{"compound": "marcasite FeS2", "space_group": "Pnnm", "method": "HSE", "calculated band gap [eV]": 2.03}
{"compound": "zincblende InAs", "method": "GFN1-xTB (tight binding)", "remark": "without LO-TO splitting", "highest zone-center phonon [cm-1]": 228, "lab value": "highest zone-centre phonon = 215 cm⁻¹ (polycrystal, far-infrared reflectivity)"}
{"compound": "HfZr3C2N2", "space_group": "Cm", "system": "-4.5% biaxial strain in the (001) plane", "method": "DFT-LDA", "volume [Å³/atom]": 11.2}
{"compound": "Cs3Sr", "space_group": "Pm-3m", "system": "on the lattice of Rb3Sr", "method": "MACE-MPA-0 (machine-learned potential)", "bulk modulus [GPa]": 3}
{"compound": "hexagonal CsMgCl3", "space_group": "P63/mmc", "method": "HSE06@PBE", "calculated smallest direct gap [eV]": 6.455, "lab value": "band gap = 8.5 eV"}
{"compound": "Sc3InAl2N6", "space_group": "Cm", "system": "-0.75% biaxial strain in the (001) plane", "method": "r²SCAN+D3(BJ)", "electron effective mass [m_e]": 0.49}
{"compound": "rocksalt GeSe", "method": "MACE-MPA-0 (machine-learned potential)", "volume [Å³/atom]": 22.7, "lab value": "GeSe (Pnma): volume = 22.57 Å³/atom (diffraction)"}
{"compound": "WVS4", "space_group": "P-6m2", "method": "PBE+D3(BJ)", "lattice constant a [Å]": 3.147, "lattice constant c [Å]": 11.85, "density [g/cm³]": 5.931, "mean distance to the nearest neighbour [Å]": 2.373, "shortest distance from V to its first shell of neighbours [Å]": 2.342, "longest distance from V to its first shell of neighbours [Å]": 2.342}
{"compound": "MgGeSn2N4", "space_group": "C2", "system": "+3% shear strain between [001] and [010]", "method": "GGA-PBE", "electron effective mass [m_e]": 0.46}
{"compound": "NiSi2", "space_group": "Fm-3m", "system": "-1% uniaxial strain along [110]", "method": "GGA-PBEsol", "density [g/cm³]": 4.888, "mean distance to the nearest neighbour [Å]": 2.328, "shortest distance from Si to its first shell of neighbours [Å]": 2.328, "longest distance from Si to its first shell of neighbours [Å]": 2.335, "mean transverse strain [%]": 0.353, "lab value": "unstrained NiSi2 (cubic, Fm-3m): density = 4.89 g/cm³"}
{"compound": "NaCd4As3", "space_group": "R-3m", "method": "GGA-PBEsol", "density of states within about 0.2 eV of the Fermi level [states/eV per atom]": 0.043}
{"compound": "RbPbI2Br", "space_group": "Pmmm", "method": "DFT-LDA", "hole mass (harmonic mean over directions) [m_e]": 0.337}
{"compound": "La3TiO6", "space_group": "P-62m", "method": "WC", "density of states within about 0.2 eV of the Fermi level [states/eV per atom]": 0.444, "spin polarisation near the Fermi level [%]": 75.93, "largest spin moment on one atom [μB]": 0.466}
{"compound": "TaWSe4", "space_group": "Cmmm", "method": "GGA-PBEsol", "density of states within about 0.2 eV of the Fermi level [states/eV per atom]": 0.661}
{"compound": "HfSnS4", "system": "free-standing 2D crystal", "method": "PET-MAD-S 1.6 (machine-learned potential)", "lowest optical phonon at the zone centre (negative if imaginary) [cm⁻¹]": 58.28}
{"compound": "Mn2SeTe", "space_group": "P2/m", "system": "+3% uniaxial strain along [001]", "method": "GGA-PBE", "largest spin moment on one atom [μB]": 4.089, "energy relative to the unstrained cell [meV/atom]": 5.173, "uniaxial stress, positive in tension [GPa]": 2.638}
{"compound": "AgAuB4C4", "space_group": "P2/m", "method": "GGA-PBE", "density [g/cm³]": 5.574, "mean distance to the nearest neighbour [Å]": 1.690, "lattice constant a [Å]": 4.654, "lattice constant b [Å]": 2.740, "lattice constant c [Å]": 9.255, "β of the conventional cell [°]": 90.16}
{"compound": "WTe2", "system": "free-standing 2D crystal", "method": "HSE06@PBE", "remark": "doubtful: the step to a band edge, which was taken from another method's bands, may not hold here", "ionization potential [eV]": 4.83}
{"compound": "Cd3SeTe2", "space_group": "P3m1", "method": "Stillinger-Weber (force field)", "elastic constant C44 [GPa]": 20.83, "Poisson's ratio (Hill average)": 0.288, "longitudinal speed of sound in a polycrystal [km/s]": 3.612, "transverse speed of sound in a polycrystal [km/s]": 1.972, "elastic Debye temperature [K]": 206.7}
{"compound": "KSnI2Br", "space_group": "Amm2", "system": "at 6 GPa", "method": "r²SCAN", "longest distance from Br to its first shell of neighbours [Å]": 3.485, "change in volume [%]": -21.23}
{"compound": "In3AlN2Sb2", "space_group": "Cmm2", "method": "r²SCAN", "longest distance from N to its first shell of neighbours [Å]": 1.855}
{"compound": "Sn6GeSi9", "space_group": "R3m", "system": "-1.5% uniaxial strain along [11-20], other dimensions held", "method": "GGA-PBEsol", "energy relative to the unstrained cell [meV/atom]": 1.484, "uniaxial stress, positive in tension [GPa]": -1.332}
{"compound": "La2YAl3O9", "space_group": "P4/mmm", "system": "+0.75% biaxial strain in the (001) plane", "method": "r²SCAN", "energy relative to the unstrained cell [meV/atom]": 1.518, "mean in-plane stress, positive in tension [GPa]": 3.014}
{"compound": "RbLiCrO3", "space_group": "Cmcm", "method": "PBE+U", "largest spin moment on one atom [μB]": 2.120}